Cu4In3Sn [Pmm2], -1.2% uniaxial strain along [001] by MACE-MPA-0 (machine-learned potential) => E(ε) − E(0) 0.557 meV/atom, σ (uniaxial, tension positive) -0.818 GPa
BaCd₂S₃ [Cmmm, No. 65] by PBEsol (remark: doubtful) => density of states within about 0.2 eV of the Fermi energy 0.109 states/eV per atom
Pb₆C₅Ge [P3m1, No. 156] by LDA => density ρ 9.730 g/cm^3, avg. NN distance r_NN 2.295 Å, unit-cell edge length a 3.759 Å, c lattice constant 19.19 Å, average distance from the Pb site to its first coordination shell 2.282 Å
B₅AlSb₆ [P3m1, No. 156] by PBEsol => volume 19 Å3/atom
ordered ZnS₀.₆Se₀.₄ [Imm2, No. 44] by PBE => volume 19 Å3/atom
Fe₂CoNi [P2/m, No. 10] by LDA => total magnetic moment per atom 1.4 μ_B/atom
CoCrGe₂ [P2₁, No. 4] by PBE => density of states within about 0.2 eV of the Fermi energy 0.715 states/eV per atom, spin polarisation near the Fermi level -17.00 %, max. atomic spin moment m_s 0.855 μB
molybdenum(IV) oxide (MoO₂) [I4₁/amd, No. 141] by rev-vdW-DF2 => volume 13 Å3/atom; vs experiment: MoO2 (P21/c): volume 10.83 Å³/atom (diffraction)
AlB₂N₃ [Fmm2, No. 42] by PET-MAD-S 1.6 (machine-learned potential) (remark: doubtful: it includes the strain energy of another functional's geometry) => E_form -1.1 eV per atom
ordered InSe₀.₅S₀.₅, two-dimensional crystal, uniaxially strained in-plane by +1%, normal to a shortest lattice vector by PBEsol => theoretical smallest direct gap 1.785 eV
arsenic (As), two-dimensional crystal, uniaxially strained in-plane by +3%, normal to a shortest lattice vector by PBEsol => ionization energy 4.2 eV
Sn2SSe3 [C2/m] by SevenNet-0+D3(BJ) (machine-learned potential) => volume 24 Å3/atom
ordered Mg₀.₇₅Zn₀.₂₅Se [P4̄3m, No. 215], fixed ZnCd₃Se₄ cell by PBE => elastic stiffness coefficient c44 24.84 GPa, Voigt-Reuss-Hill Poisson ratio ν_VRH 0.269, polycrystalline longitudinal elastic wave velocity v_l 4.197 km s⁻¹, S-wave velocity of the polycrystalline material 2.360 km s⁻¹, θ_D^el 257.1 K
InAlO₃ [R3c, No. 161], ε_biax = +1% in the (0001) plane by PET-OMat-S (machine-learned potential) => volume 11 Å3/atom
corundum-type diindium trioxide [R3̄c, No. 167] by PBEsol => E_form -1.7 eV per atom; vs experiment: formation enthalpy -925.92 kJ/mol (α, 298 K)
ordered In₀.₅Ga₀.₂₅Al₀.₂₅Sb [Fmm2, No. 42], ε_biax = +1.5% in the (001) plane, all other strains zero by MACE-MPA-0+D3(BJ) (machine-learned potential) => E(ε) − E(0) 4.652 meV/atom, average in-plane stress (tensile positive) 1.521 GPa
CoOsO₄ [C2/m, No. 12] by PBE+U => unit-cell edge length a 9.443 Å, lattice parameter b 5.731 Å, c lattice constant 4.809 Å, conventional-cell β 94.10 °
SrBiO2Cl [Cmcm] by PBEsol => density ρ 6.171 g/cm^3, avg. NN distance r_NN 2.461 Å, unit-cell edge length a 5.692 Å, lattice parameter b 12.29 Å, c lattice constant 5.601 Å, ⟨d_NN⟩ (Sr site, 4-fold coordination) 2.454 Å; vs experiment: a = 5.711, b = 12.408, c = 5.589 Å (powder X-ray diffraction, on the paper's own axes)
CoNiGeSi [P2₁, No. 4], uniaxial strain ε = +3% along [010] by PET-MAD-S 1.6 (machine-learned potential) => E(ε) − E(0) 4.351 meV/atom, σ (uniaxial, tension positive) 3.832 GPa
δ-molybdenum mononitride [P6₃mc, No. 186], uniaxial strain ε = +3.6% along [0001] by r²SCAN => theoretical band gap 0.0 eV; vs experiment: unstrained MoN (hexagonal, ordered, P63mc): band gap 0 eV (a metal, no gap)
Li₂Sn₂O₅ [Ccc2, No. 37] by PBE+D3(BJ) => m_e* 0.43 mₑ
ordered Ga₀.₈₇₅Al₀.₁₂₅N [Cm, No. 8], uniaxial strain ε = -0.5% along [010] by GFN1-xTB (tight binding) => volume 13 Å3/atom
LaAgPb₅ [P4/mmm, No. 123], ε_biax = +0.75% in the (001) plane by PET-OMAD-S (machine-learned potential) => volume 29 Å3/atom
HfGa2 [P6/mmm] by LDA (remark: doubtful: it relaxed to a cell whose proportions differ from the given one's by over 8%) => density of states within about 0.2 eV of the Fermi energy 0.169 states/eV per atom, average electron speed at the Fermi level 5.895 10⁵ m/s
rubidium nickel trichloride (RbNiCl₃) [P6₃/mmc, No. 194], uniaxial strain ε = -1% along [0001] by PBE => volume 26 Å3/atom; vs experiment: unstrained RbNiCl3 (P63/mmc): volume 24.74 Å³/atom (diffraction)
CsCl-type RuGa by r²SCAN => unit-cell edge length a 3.000 Å, density ρ 10.50 g/cm^3, avg. NN distance r_NN 2.598 Å; vs experiment: a = 3.01 Å (diffraction)
WMn [Pm-3m] by PBE (remark: doubtful) => D(E_F) 1.388 states/eV per atom, average electron speed at the Fermi level 3.248 10⁵ m/s, Voigt–Reuss–Hill shear modulus 66.52 GPa, isotropic Young's modulus in the Voigt–Reuss–Hill (VRH) scheme 185.4 GPa, total energy with respect to the Cmmm structure 8.16 meV/atom, Voigt-Reuss-Hill Poisson ratio ν_VRH 0.394
willemite-II trisilicon tetranitride, ε_biax = -1% in the (111) plane by SCAN => theoretical band gap 4.7 eV; vs experiment: unstrained Si3N4 (amorphous): band gap 5.0 eV (stoichiometric)
Li₂SmNd [Fm3̄m, No. 225] by PET-OMat-S (machine-learned potential) => Voigt–Reuss–Hill shear modulus 9.25 GPa, isotropic Young's modulus in the Voigt–Reuss–Hill (VRH) scheme 24.82 GPa, elastic stiffness coefficient c11 28.63 GPa, elastic stiffness coefficient c12 24.91 GPa, elastic stiffness coefficient c44 22.69 GPa, Voigt-Reuss-Hill Poisson ratio ν_VRH 0.342
ordered Sn₀.₅Ge₀.₅O₂ [P2/c, No. 13], ε_biax = +2% in the (001) plane by SCAN => m_e* 0.18 mₑ
Sc3In3AlN7 [Cm] by MACE-MPA-0 (machine-learned potential) => lowest q = 0 optical phonon frequency ν_opt (minus sign if imaginary) 89.71 cm^-1
Ba2LaSbO6 [C2/m], at 12 GPa by PET-OMat-S (machine-learned potential) => volume 15 Å3/atom